First-principles data

Formula; Symmetry; System; Functional; Remark; Result; measured
hexagonal ScBC(11-20) surface; P63/mmc; t_film = 7.3 Å; PBEsol; -; electronic density of states near the Fermi level (within about 0.2 eV) 0.438 states/eV per atom; -
ScInAlN3; P3m1; neutral Al vacancy, 24-atom cell, from the pure elements; LDA; -; ΔEf 7.84 eV; -
monoclinic ordered Ge0.5Si2.5N4; Pm; neutral point defect Li_i, 28-site supercell; PBE; -; "calculated width of the largest electronic gap close to EF 3.973 eV; calculated HOMO-LUMO energy gap ΔEHL 0.000 eV"; -
trigonal HfSeTe; P3m1; -; PBE+D3(BJ); -; "electronic density of states near the Fermi level (within about 0.2 eV) 0.220 states/eV per atom; ⟨vF⟩ 4.163 10⁵ m/s"; -
monoclinic nickel monoaluminide (NiAl); C2/m; (100) facet, t_film = 21.4 Å; SevenNet-0 (machine-learned potential); -; surface energy σ 1.88 J/m²; -
brookite titanium(IV) oxide; Pbca; -; PBE; doubtful: it includes the strain energy of another functional's geometry; formation energy -3.02 eV atom⁻¹; formation enthalpy = -941.8 kJ/mol (brookite, 298 K)
Fe3CoNi8; Pmmm; -; MACE-MPA-0 (machine-learned potential); -; "Voigt–Reuss–Hill shear modulus 101.7 GPa; Hill-averaged Young's modulus 262.0 GPa; ν (Hill average) 0.288"; -
HfZrO4; Pmma; neutral Li interstitial, 24-atom cell, from the pure elements; PBE; doubtful: it includes the strain energy of another functional's geometry; ΔEf 0.56 eV; -
tetragonal Sr2ZrTiO6; P4/m; -; GW (G0W0@PBE); -; calculated band gap 3.95 eV; -
monoclinic PtNi; C2/m; -; PBE; -; "electronic density of states near the Fermi level (within about 0.4 eV) 1.458 states/eV per atom; spin polarisation in the vicinity of the Fermi level -41.69 %; maximum local spin moment 0.713 μ_B; direction-averaged Drude plasma frequency 6.891 eV; directionally averaged resistivity–mean free path product 4.997 10⁻¹⁶ Ω m²"; Ni0.5Pt0.5 (alloy, Fm-3m): ordered moment = 0.28 μB (for Ni, magnetic diffuse neutron scattering)
TiWNi4; C2/m; (100) surface, 7.7 Å film; PBEsol; -; electronic density of states near the Fermi level (within about 0.2 eV) 1.077 states/eV per atom; -
alpha-Ga4GeO8; C2/m; point defect Zn_Ga (6-fold site), 1/8 substitution; PBEsol; -; "total spin magnetic moment of the cell 1 μ_B; maximum local spin moment 0.115 μ_B"; -
tetragonal LiCoAs(001) surface; P4/nmm; t_film = 6.1 Å; PBE; -; electronic density of states near the Fermi level (within about 0.2 eV) 0.762 states/eV per atom; -
trigonal H2NiO2; P-3m1; atomically thin sheet, 1L nanosheet; LDA; -; "hole effective mass (harmonic mean over directions) 1.207 m0; maximum local spin moment 1.579 μ_B"; -
tetragonal TiVO4(100) surface; I-4m2; t_film = 5.7 Å; PBE; -; "average nearest-neighbor distance ⟨dNN⟩ 1.846 Å; vertical distance between the film's topmost and bottommost nuclei 4.584 Å; closest atom–atom distance 1.745 Å"; -
FeCoNi2; Pmmm; -; PBEsol; -; "cell parameter a 2.439 Å; b lattice parameter 3.555 Å; c-axis lattice parameter 4.889 Å; calculated density 9.097 g/cm3; average nearest-neighbor distance ⟨dNN⟩ 2.422 Å; closest atom–atom distance 2.405 Å"; -
tetragonal Ti2Cu(100) surface; I4/mmm; t_film = 7.2 Å; PBEsol; -; surface energy σ 2.32 J/m²; -
rhombohedral ordered PbS0.6Se0.4(11-20) surface; R-3m; t_film = 6.3 Å; PBEsol; -; surface energy σ 0.61 J/m²; -
rock-salt barium monoselenide(110) surface; -; t_film = 4.7 Å; SevenNet-l3i5 (machine-learned potential); -; surface energy σ 0.42 J/m²; -
HfTa2NbC4; Cmmm; neutral Ta-on-Nb antisite, 32-atom cell; r2SCAN; -; "average nearest-neighbor outward relaxation at the defect site -0.015 Å; largest host-atom relaxation distance 0.018 Å"; -
zirconium(I) chloride (ZrCl); -; point defect S_Cl in a sheet, 25% S substitution; PBEsol; doubtful; work function φ 5.37 eV; -
ReTe2; Pa-3; (001) surface, 9.8 Å film; PBEsol; -; surface energy σ 0.71 J/m²; -
orthorhombic Nb2W4Ta; Fmm2; -; SCAN; -; electronic density of states near the Fermi level (within about 0.4 eV) 0.583 states/eV per atom; -
orthorhombic hafnium(IV) silicate (HfSiO4); Cmmm; (010) facet, t_film = 6.5 Å; PBE0@PBE; -; calculated min. direct gap 4.673 eV; -
In2Al2As3Sb; Pm; -; PET-MAD-S 1.6 (machine-learned potential); -; "transverse acoustic velocity vT in polycrystalline form 2.449 km s⁻¹; elastic-constant Debye temperature TD 271.0 K"; -
tetragonal BiCuSeO(100) surface; P4/nmm; t_film = 4.0 Å; PBE; -; "average nearest-neighbor distance ⟨dNN⟩ 2.248 Å; vertical distance between the film's topmost and bottommost nuclei 2.177 Å; closest atom–atom distance 2.124 Å"; -
trigonal Cu2InGaO4; P-3m1; neutral point defect V_O (next to 1 Cu and 3 Ga), 32-atom supercell, referenced to the pure elements; revPBE+D3; doubtful: it includes the strain energy of another functional's geometry; ΔEf 3.92 eV; -
B2 PtAl; Pm-3m; -; SevenNet-l3i5 (machine-learned potential); -; formation energy -0.95 eV atom⁻¹; PtAl (P213): formation enthalpy = -47.95 kcal/mol, or -1.04 eV/atom (298 K)
rhombohedral ordered AlP0.5Sb0.5; R3m; neutral point defect Al_Sb, 28-site supercell; LAK; doubtful; "total spin magnetic moment of the cell 0.220 μ_B; maximum local spin moment 0.020 μ_B"; -
orthorhombic ordered GeS0.5Se0.5; Pmc21; atomically thin sheet, 3-layer slab; rVV10; doubtful; electron affinity χ 3.58 eV; -
tetragonal ordered Ge2.5Si0.5N4; I-4; neutral point defect V_Ge (site 1 of 2), 28-site supercell; PBEsol; -; "total spin magnetic moment of the cell 4 μ_B; maximum local spin moment 0.259 μ_B"; -
Ca3Ga8; Immm; Zn substituting for Ga (site 2 of 4), 6.25% Zn; PBEsol; -; electronic density of states near the Fermi level (within about 0.4 eV) 0.352 states/eV per atom; -